DFT results

Q: What does PBE give for Al2NBr [R3m, rhombohedral] (at 1 GPa)?
A: The theoretical lowest direct bandgap is 0.761 eV.

Q: What does PBE give for ScGaAl2O6 [R3, rhombohedral]?
A: The theoretical lowest direct bandgap is 4.506 eV.

Q: What does HSE03 give for ordered Ba0.5Ca0.5TiO3 [Pmm2, orthorhombic] (uniaxial ε_[010] = +4.5%, ε_⊥ = 0)?
A: The theoretical lowest direct bandgap is 3.413 eV.

When K3Sb (cubic, Fm-3m) is measured, the band gap is 1.4 eV (p-type).
Q: What does GW (G₀W₀@PBE) give for cubic K3Sb (at 1.5 GPa)?
A: The theoretical lowest direct bandgap is 2.080 eV.

Experimentally, MgTiO3 (R-3) has a band gap of 3.7 eV (298 K).
Q: What does mBJ give for ilmenite-type MgTiO3?
A: The theoretical lowest direct bandgap is 4.570 eV.

Q: What does HSE06 give for LuBiTa2Se8 [Cm, monoclinic]?
A: The theoretical lowest direct bandgap is 1.287 eV.

As measured, Bi2O3 (P-421c) has a band gap of 2.58 eV (β, tetragonal).
Task: estimate the r2SCAN result for tetragonal β-Bi2O3.
Answer: theoretical lowest direct bandgap 2.016 eV

Q: What does PBE give for GeSi7 [Cmm2] (at 3 GPa)?
A: The theoretical lowest direct bandgap is 0.311 eV.

Q: What does r2SCAN+rVV10 give for GaB3SbAs3 [R3m, rhombohedral]?
A: The theoretical lowest direct bandgap is 0.248 eV.

Task: estimate the SCAN result for Mg2LaTaO6 [C2/m, monoclinic].
Answer: theoretical lowest direct bandgap 3.753 eV

Task: estimate the PBEsol result for YAlO3 [R3m] (on the lattice of ScAlO3).
Answer: theoretical lowest direct bandgap 3.989 eV

Experimentally, Mg0.5Zn0.5O (alloy, P63mc) has a band gap of 4.5 eV (film).
Task: estimate the HSE06 result for ordered Mg0.5Zn0.5O [P3m1, trigonal].
Answer: theoretical lowest direct bandgap 3.141 eV

Experiment gives SiO2 (P42/mnm) an optical gap of 8.75 eV (single crystal, 290 K, optical absorption threshold).
Task: estimate the LDA result for SiO2 [I4_1/amd, tetragonal].
Answer: theoretical lowest direct bandgap 7.052 eV

Q: What does HSE06 give for ZrGeO4 [P4/nbm, tetragonal]?
A: The theoretical lowest direct bandgap is 5.465 eV.

Q: What does HSE06@PBE give for ordered Hf0.5Zr0.5O2 [P-4m2, tetragonal] (+1.6% uniaxial deformation along [001])?
A: The theoretical lowest direct bandgap is 6.437 eV.

Task: estimate the LDA result for Ge2BiSbTe5 [R3m, rhombohedral] ((0001) biaxial strain, ε_∥ = +1.6%, ε_⊥ = 0).
Answer: theoretical lowest direct bandgap 0.308 eV

Task: estimate the LDA result for ordered Ge0.5Si0.5O2 [C2, monoclinic] (uniaxial ε_[001] = -1.5%, ε_⊥ = 0).
Answer: theoretical lowest direct bandgap 4.081 eV

Q: What does GLLB-SC give for CaCdC2O6 [R-3]?
A: The theoretical lowest direct bandgap is 7.074 eV.

As measured, KIO3 (P1) has an optical gap of 4.02 eV (single crystal, 298 K, optical absorption edge).
Task: estimate the PBEsol+D3(BJ) result for rhombohedral KIO3 [R3m, rhombohedral] (initial symmetry R3m).
Answer: theoretical lowest direct bandgap 1.420 eV

Q: What does PBEsol give for In3Ga2AlN6 [P3m1, trigonal] (remark: doubtful: the gap is so narrow that the bands may be crossed or inverted)?
A: The theoretical lowest direct bandgap is 0.083 eV.

Task: estimate the LDA (VWN) result for NaYAsBr [R3m, rhombohedral] (at 8 GPa).
Answer: theoretical lowest direct bandgap 1.670 eV

In the lab, PbHfO3 (perovskite, Pbam) shows a band gap of 3.4 eV (optical measurement).
Task: estimate the LDA result for PbHfO3 [P4mm, tetragonal].
Answer: theoretical lowest direct bandgap 2.562 eV

Q: What does PW91 give for tetragonal perovskite PbTiO3 (ε_biax = -0.8% in the (001) plane)?
A: The theoretical lowest direct bandgap is 2.489 eV.

Task: estimate the HSE06@PBE result for In4Ga2P3As3 [Cm, monoclinic].
Answer: theoretical lowest direct bandgap 0.923 eV